* Ca6MgCu22 (space group Fm-3m): DFT (r2SCAN) density 6.02 g/cm³, energy above competing phases 26 meV/atom, cohesive energy 3.53 eV/atom, states at Fermi level 0.33 per eV per atom
* Sr₂MgO₂Br₂ (space group I4/mmm, tetragonal): r²SCAN+rVV10 net magnetic moment 0.00 μB per atom
* SnNbO4 (space group Cm): hybrid DFT (HSE06) calculated least direct gap 2.32 eV, calculated band gap with spin-orbit coupling 1.89 eV
* rock-salt ScS, compare: structure: DFT-LDA volume in LDA 16.56 Å³ per atom, formation energy in LDA -2.104 eV per atom [experimental value: volume 17.23 Å³/atom (diffraction), formation enthalpy -2.14 eV/atom (powder, 298 K, mass-loss Knudsen effusion)]
* Ba4Sr2Hf4Nb4O19 (space group I4/mmm), (001) surface: DFT (r2SCAN) surface energy 0.57 J/m²
* LiAlTa₂Nb₂O₁₂ (space group Cmm2, orthorhombic), (100)-oriented surface: DFT (r2SCAN) adsorption energy of whole H2 in r2SCAN -0.21 eV
* zinc beryllium oxide ZnBe₃O₄ (space group P4̄3m, cubic): DFT (r2SCAN) net magnetic moment 0.00 μB per atom
* Na2S2O7 (space group P-1), (001) surface: DFT (r2SCAN) surface energy 0.17 J/m²
* ordered Hf₀.₅Ti₀.₅O₂ (space group P2/c, monoclinic): HSEsol calculated least direct gap 5.14 eV, density 7.89 g/cm³, energy above competing phases 13 meV/atom [experimental value: Hf0.5Ti0.5O2 (Pbcn): density 7.21 g/cm³]
* strontium thorium tin arsenide Sr₃Th₂Sn₂As₆ (space group P3̄m1, trigonal): HSEsol calculated band gap 0.00 eV
* Sr₃LaAs₂Te (space group C2, monoclinic): DFT (r2SCAN) formation energy -1.51 eV per atom
* SmZnAsO (space group P4/nmm): hybrid DFT (HSE06) formation energy -1.95 eV per atom
* copper rhodium telluride CuRh₂Te₄ (space group Fd3̄m, cubic): r²SCAN+rVV10 mean surface energy of the equilibrium shape 0.88 J/m², flatness of the equilibrium shape 1, elongation of the equilibrium shape 1, sphericity of the equilibrium shape 0.98, formation energy of a 5 nm particle -0.234 eV per atom
* calcium zinc arsenide CaZn₃As₃ (space group P6₃/mmc, hexagonal): DFT (r2SCAN) formation energy -0.54 eV per atom
* intermetallic TaIrSn (space group P4₂/mmc, tetragonal): DFT (r2SCAN) formation energy -0.30 eV per atom
* cobalt chromium oxide CoCrO₃ (space group R3̄, rhombohedral): r²SCAN+U formation energy -1.77 eV per atom
* ordered CuGaTe₁.₅Se₀.₅ (space group C2, monoclinic): hybrid DFT (HSE06) calculated least direct gap 1.34 eV
* Cs2Cu3Au3S4 (space group P-3m1): r²SCAN+rVV10 calculated least direct gap 2.01 eV
* Ti₅SbSe₃ (space group Cm, monoclinic): r²SCAN+D3 volume 18.7 Å³ per atom
* Cs₂AgGe₃Sb (space group P2₁3, cubic): DFT (r2SCAN) net magnetic moment 0.00 μB per atom
* scandium oxide Sc₅O₆ (space group C2/m, monoclinic), neutral missing oxygen atom, in the oxygen-rich limit: DFT (r2SCAN) formation energy 6.87 eV
* cesium rhodium telluride CsRhTe₂ (space group R3̄m, rhombohedral): r²SCAN+rVV10 formation energy -0.72 eV per atom
* scandium nickel aluminum germanide Sc₂NiAl₄Ge₂ (space group I4/mmm, tetragonal), (114)-oriented surface, spin-paired calculation: DFT (r2SCAN) surface energy 1.14 J/m²
* K₁₇CuC₁₈O₁₈N₁₈ (space group C2, monoclinic): derived from HSE06, and from the study of self-trapping (r²SCAN, with the carrier's self-interaction removed), with any spin-orbit correction calculated band gap, with any spin-orbit shift, less the depth of the self-trapped hole's level 2.15 eV
* yttrium oxide Y₂O₃ (space group Pn3̄m, cubic): DFT (r2SCAN) bulk modulus 144 GPa [experimental value: Y2O3 (Ia-3): bulk modulus 146 GPa (powder, equation of state)]
* gallium selenide Ga₆Se₇ (space group P3m1, trigonal): r²SCAN+rVV10 formation energy -0.65 eV per atom
* alpha-Al2O3 (space group R-3c), (01-12) surface: DFT (r2SCAN) surface energy 1.94 J/m² [experimental value: Al2O3 (R-3c): mean surface energy 1 J/m² (from equilibrium with liquid nickel, sessile drop)]
* rubidium tantalum niobium oxide RbTaNb₂O₈ (space group P2/c, monoclinic): DFT (r2SCAN) calculated band gap 4.03 eV
* aluminum bismuth antimonide Al₂BiSb (space group P4̄m2, tetragonal): DFT (r2SCAN) density 5.19 g/cm³, energy above competing phases 5 meV/atom, cohesive energy 3.14 eV/atom
* GdPaO4 (space group P4/mmm): DFT (r2SCAN) density 9.53 g/cm³, energy above competing phases 8 meV/atom, cohesive energy 7.59 eV/atom
* intermetallic Pd₅AgBe₄ (space group P4/mmm, tetragonal): DFT (r2SCAN) density 9.28 g/cm³, energy above competing phases -2 meV/atom, cohesive energy 4.37 eV/atom, states at Fermi level 0.24 per eV per atom
* MgZn2-type YRu₂, (101̄0)-oriented surface: DFT (r2SCAN) work function 3.14 eV